r2SCAN+D3(BJ) predicts that a Hf atom occupying a Ca lattice site (HfCa) in Ag3CaSr in #63 (site fraction 1/6) (remark: doubtful: it includes the strain energy of another functional's geometry) has a substitution energy of 1.54 eV.
rev-vdW-DF2 gives Ag6CsRbTe4 in #12 a hole mass (harmonic mean over directions) of 0.546 m_e.
In experiments on Ag3AsO4 (P-43n), the volume is 14.31 Å³/atom (diffraction). r²SCAN predicts that Ag3AsO4 in R3c has a volume of 14.5 Å³/atom.
PET-MAD-S 1.6 (machine-learned potential) predicts that C2NTa3 in #40 has a volume of 11.9 Å³/atom.
HSE predicts that a Sc atom occupying a Ta lattice site (ScTa) (next to 2 Ag, 7 Al, 3 Cu and 4 Ta) in AgAl2CuTa2 in #6 (site fraction 1/12) (remark: doubtful: it includes the strain energy of another functional's geometry) has a substitution energy of 0.07 eV.
GGA-PBEsol gives Al14Ga9Sr6Zn in #21 a density of states within about 0.4 eV of the Fermi level of 0.263 states/eV per atom.
r2SCAN+SOC predicts that the (010) Cd2PbSe4Zn surface in #8 (10.6-Å-thick slab) (remark: doubtful: it includes the strain energy of another functional's geometry) has a surface energy of 0.19 J/m2.
GGA-PBEsol predicts that the (010) AsGeNSr2 surface in #11 (3.9-Å-thick slab) has a calculated smallest direct gap of 0.787 eV.